Simulation summary

- Hf2ZrCN2 [P3m1], neutral Hf-on-Zr antisite, 24-atom cell: GGA-PBE density of states within about 0.4 eV of the Fermi level 0.287 states/eV per atom
- Hf5Zr [P-6m2, hexagonal]: GGA-PBE density of states within about 0.4 eV of the Fermi level 0.856 states/eV per atom
- ordered K0.25Na0.75In0.5Al0.5 [P-4m2, tetragonal], point defect Tl_In (site 2 of 2), site fraction 1/8: GGA-PBEsol density of states within about 0.4 eV of the Fermi level 0.227 states/eV per atom
- La2SbBi [R-3m, rhombohedral], neutral point defect V_La, 28 atoms per supercell: GGA-PBEsol (remark: doubtful) density of states within about 0.4 eV of the Fermi level 0.451 states/eV per atom
- Hf5Al2C3 [R-3m]: r²SCAN density of states within about 0.4 eV of the Fermi level 0.260 states/eV per atom
- Nd2NiO4 [I4/mmm, tetragonal]: GGA-PBEsol density of states within about 0.4 eV of the Fermi level 1.752 states/eV per atom, spin polarisation near the Fermi level 88.14 %, largest spin moment on one atom 2.674 μB; vs experiment: Nd2NiO4 (P42/ncm): ordered moment = 3.2 μB (for Nd, at 1.5 K, by neutron diffraction, on a polycrystal)
- RuPdZnPb [P4mm, tetragonal], neutral point defect Zn_Pb, 32 atoms per supercell: r²SCAN density of states within about 0.4 eV of the Fermi level 0.450 states/eV per atom
- NbMoCr2Al2C2 [P3m1, trigonal], neutral point defect V_C (next to 3 Cr and 3 Mo), 32 atoms per supercell: GGA-PBEsol (remark: doubtful: the average over energy may be far from the value at the Fermi level itself, and can even change the other way) density of states within about 0.4 eV of the Fermi level 0.600 states/eV per atom
- WGeSi [C2/m, monoclinic], point defect Al_Si, site fraction 1/12: GGA-PBE density of states within about 0.4 eV of the Fermi level 0.204 states/eV per atom
- silicon carbide [Pmma, orthorhombic], point defect Al_Si (next to 4 C), site fraction 1/16: GGA-PBEsol density of states within about 0.4 eV of the Fermi level 0.106 states/eV per atom
- Cu3Se2 [Cm, monoclinic], point defect Zn_Cu (7-fold site), site fraction 1/18: optB88-vdW density of states within about 0.4 eV of the Fermi level 0.531 states/eV per atom
- NbWS2Se2 [P-6m2, hexagonal], neutral point defect V_W, 24 atoms per supercell: LDA density of states within about 0.4 eV of the Fermi level 0.742 states/eV per atom
- magnesium tin nitride [P-6m2, hexagonal], point defect S_N (next to 3 Mg and 2 Sn), site fraction 1/16: revPBE density of states within about 0.4 eV of the Fermi level 0.048 states/eV per atom
- Mg2Cd [Cmcm, orthorhombic], point defect Pb_Mg (next to 6 Cd and 6 Mg), site fraction 1/24: r²SCAN (remark: doubtful) density of states within about 0.4 eV of the Fermi level 0.297 states/eV per atom
- Y3TiO6 [P-62m, hexagonal], point defect P_O (next to 2 Ti), x_P = 8.33%: r²SCAN+rVV10 density of states within about 0.4 eV of the Fermi level 0.278 states/eV per atom, spin polarisation near the Fermi level 50.62 %, net spin moment of the cell 0.761 μB, largest spin moment on one atom 0.310 μB
- ordered Al0.5Ga1.5AsN [Fmm2, orthorhombic]: GGA-PBEsol density of states within about 0.4 eV of the Fermi level 0.128 states/eV per atom, energy of mixing from Ga2AsN and Al2AsN in the P-4m2 structure -1.766 meV/atom
- iron(II) selenide(11-20) surface [P63/mmc, hexagonal], t_film = 3.7 Å: r²SCAN density of states within about 0.4 eV of the Fermi level 0.864 states/eV per atom, spin polarisation near the Fermi level -12.76 %, largest spin moment on one atom 3.026 μB
- aluminum, neutral point defect O_i, 27 atoms per supercell: revPBE+D3(BJ) density of states within about 0.4 eV of the Fermi level 0.353 states/eV per atom
- ordered Ta0.4Nb0.6N [Amm2, orthorhombic], point defect C_N (site 1 of 3), x_C = 20%: r²SCAN (remark: doubtful) density of states within about 0.4 eV of the Fermi level 0.312 states/eV per atom
- MoVS2Se2 [P-6m2, hexagonal]: r²SCAN density of states within about 0.4 eV of the Fermi level 0.306 states/eV per atom, spin polarisation near the Fermi level -31.11 %, largest spin moment on one atom 0.959 μB
- LiAlSi [P4/nmm], Cd substituting for Al, 12.5% Cd: RPBE+D3 density of states within about 0.4 eV of the Fermi level 0.183 states/eV per atom
- Ta3CN2 [Amm2, orthorhombic], point defect Bi_Ta (3-fold site), x_Bi = 5.56%: GGA-PBEsol density of states within about 0.4 eV of the Fermi level 0.282 states/eV per atom
- Zn3Ti2Ge3 [C2/m, monoclinic]: GGA-PBE density of states within about 0.4 eV of the Fermi level 0.406 states/eV per atom
- ordered NbAs0.5P0.5 [Imm2, orthorhombic], point defect Si_As, site fraction 1/9: optB88-vdW density of states within about 0.4 eV of the Fermi level 0.415 states/eV per atom